Calculated properties

| Crystal | Symmetry | Method | Average volume per atom [Å³ per atom] | expt. |
|---|---|---|---|---|
| SnCu3 | Pmmn | DFT (PBEsol) | 14 | volume = 14.05 Å³/atom (diffraction) |
| CdZn3O4 | Pm | SevenNet-l3i5 (machine-learned potential) | 13 | - |